We ran r²SCAN+rVV10 on potassium metathiosilicate (K2SiS3) (C2/m) and found that its mean atomic volume is 26.5 Å^3/atom.
When Sc2Rh (Fddd) is calculated with r²SCAN, the mean atomic volume is 20.0 Å^3/atom.
We ran r²SCAN on NaCuC2 (P4/mmm) and found that its mean atomic volume is 17.0 Å^3/atom.
When Cs2HfBr4F2 (I4/mmm) is calculated with r²SCAN+rVV10, the mean atomic volume is 32.3 Å^3/atom.
We ran r²SCAN on Ru2Al (Cmcm) and found that its mean atomic volume is 13.4 Å^3/atom.
We ran r²SCAN on Ac2Ti2O5S2 (I4/mmm) and found that its mean atomic volume is 17.1 Å^3/atom.
When VPdPt2 (I4/mmm) is calculated with r²SCAN, the mean atomic volume is 14.6 Å^3/atom.
We ran r²SCAN on Sr2Ti2SbAsOF2 (I4mm) and found that its mean atomic volume is 18.7 Å^3/atom.
We ran r²SCAN+U on TlVW2O8 (P-3m1) and found that its mean atomic volume is 17.4 Å^3/atom.
When Hf3Pt4Sb4 (I-42m) is calculated with r²SCAN, the mean atomic volume is 22.9 Å^3/atom.
In the lab, CaAuSb (P63/mmc) shows a volume of 23.85 Å³/atom (diffraction). We ran r²SCAN+rVV10 on CaAuSb (R3m) and found that its mean atomic volume is 25.6 Å^3/atom.
When Ba3CeMgS6 (R-3c) is calculated with r²SCAN+rVV10, the mean atomic volume is 26.2 Å^3/atom.
When Ba2ZnIn3Ga4 (P-4m2) is calculated with r²SCAN, the mean atomic volume is 25.2 Å^3/atom.
When ZnGa2Al3 (P-1) is calculated with r²SCAN, the mean atomic volume is 16.1 Å^3/atom.
When Sc4CoNi (C2/c) is calculated with r²SCAN, the mean atomic volume is 19.3 Å^3/atom.
When ZrTiZn17 (R3m) is calculated with r²SCAN, the mean atomic volume is 14.6 Å^3/atom.
When Cs2Sc2ZrTe6 (C2/m) is calculated with r²SCAN+rVV10, the mean atomic volume is 37.4 Å^3/atom.
We ran r²SCAN on Mn3Co4Ga (I4/mmm) and found that its mean atomic volume is 11.4 Å^3/atom.
We ran r²SCAN on Y2Zn4GaAl3 (P-4m2) and found that its mean atomic volume is 18.2 Å^3/atom.
When Rb4CuHg3F12 (I4/mmm) is calculated with r²SCAN, the mean atomic volume is 17.7 Å^3/atom.
When Sr5ZnGa4 (P4/mmm) is calculated with r²SCAN, the mean atomic volume is 29.2 Å^3/atom.
We ran r²SCAN on Sc6Co2Cu (Immm) and found that its mean atomic volume is 19.0 Å^3/atom.
When Na2Fe3Cl8 (R-3) is calculated with r²SCAN+U, the mean atomic volume is 23.2 Å^3/atom.
We ran r²SCAN on VCrMnGa (F-43m) and found that its mean atomic volume is 13.0 Å^3/atom.
When CuNiFeF6 (P4_2nm) is calculated with r²SCAN+U, the mean atomic volume is 11.5 Å^3/atom.
When SrOs2O8 (C2/m) is calculated with r²SCAN+rVV10, the mean atomic volume is 16.0 Å^3/atom.
We ran r²SCAN on LiMnSc4S8 (Cm) and found that its mean atomic volume is 21.2 Å^3/atom.
We ran r²SCAN+rVV10 on C24H18Cl4Mn2N12 (P-1) and found that its mean atomic volume is 11.4 Å^3/atom.
Experimentally, YIr2 (Fd-3m) has a volume of 17.58 Å³/atom (diffraction). When YIr2 (P6_3/mmc) is calculated with r²SCAN, the mean atomic volume is 17.8 Å^3/atom.
We ran r²SCAN on Th2Ni3ZnSi4 (P-4m2) and found that its mean atomic volume is 16.1 Å^3/atom.
We ran r²SCAN on RbCuCoSe3 (P21/m) and found that its mean atomic volume is 22.8 Å^3/atom.
When thallium nitrite (TlNO2) (P3_121) is calculated with r²SCAN, the mean atomic volume is 16.4 Å^3/atom.